Computed values

According to optB88-vdW, AgScSr2Te4 [P2/m] has a volume of 31.9 Å³/atom. At the DFT-HSE06 level, Zn on the Ga site (next to 8 Ga, 2 La and 2 Sc) in Ga6ScLa [P4/mmm] (substitution level 1/24) shows a density of states within about 0.4 eV of the Fermi level of 0.371 states/eV per atom. According to DFT-HSE06, Hg4MgSTe4 [Imm2] has a calculated band gap of 0.30 eV. At the r2SCAN+D4 level, a (100) slab of dibarium trisilicate [P21/c] (12.4 Å thick layer) shows an ionization energy of 5.63 eV. In experiments on bulk BaMgF4 (Cmc21), the optical gap is 9.5 eV (absorption onset from transmission and excitation spectra). According to DFT-HSE06, a (010) slab of barium magnesium fluoride [Cmcm] (14.4 Å thick layer) has a calculated smallest direct gap of 8.702 eV. According to DFT-r2SCAN, Al2In5P7 [P1] has a lattice constant a of 4.084 Å, a lattice constant b of 7.074 Å and a lattice constant c of 12.26 Å. According to rMS-RPBEl, a (10-10) slab of Ga2Mn2Si [P-3m1] (10.4 Å thick layer) has a density of states within about 0.2 eV of the Fermi level of 0.507 states/eV per atom, a spin polarisation near the Fermi level of -14.02 % and a largest spin moment on one atom of 3.589 μB. At the DFT-r2SCAN level, IrRuMoO6 [P3m1] shows a net moment of 0.21 μB/atom. At the r2SCAN+D3(BJ) level, a neutral Se-on-Te antisite (site 6 of 8) in Bi4Sb2SeTe8 [P3m1] (45-atom cell) shows a mean outward shift of the defect site's first shell of neighbours of -0.071 Å and a largest shift of a host atom of 0.072 Å. At the SevenNet-0 (machine-learned potential) level, S on the O site (next to 2 Ir) in pyrochlore iridate Y2Ir2O7 (substitution level 1/28) shows a substitution energy of 2.75 eV. At the r2SCAN+SOC level, CuGePSe [R3m] (remark: doubtful: it includes the strain energy of another functional's geometry) shows an energy of formation of -0.20 eV/atom. According to BEEF-vdW, a (11-20) slab of Cu2AgPt [R-3m] (5.4 Å thick layer) (remark: doubtful) has a density of states within about 0.2 eV of the Fermi level of 0.429 states/eV per atom. At the rev-vdW-DF2 level, a neutral Y vacancy in LaYPS [R3m] (52-atom cell, from the pure elements) (remark: doubtful: it includes the strain energy of another functional's geometry) shows a defect formation energy of 3.99 eV. At the DFT-PBEsol level, a neutral vacancy on the Sn sublattice in BiSnBa2O6 [Fm-3m] (periodic cell with 40 atoms) shows a density of states within about 0.4 eV of the Fermi level of 0.137 states/eV per atom. When undoped ZnGeN2 (Pna21) is measured, the band gap is 3.42 eV (powder). According to DFT-HSE06, W substituting for Zn in orthorhombic ZnGeN2 [Pna21] (1 in 8) (remark: doubtful: the moment doesn't fit the electron count, so bands are partly filled on this k-mesh) has a calculated widest gap near the Fermi level of 2.436 eV, a calculated gap between filled and empty levels of 0.000 eV, a net spin moment of the cell of 1.75 μB and a largest spin moment on one atom of 0.625 μB. At the HISS+SOC level, a (100) slab of Al5P2AsSb2 [Imm2] (8.2 Å thick layer) shows a calculated band gap of 1.94 eV.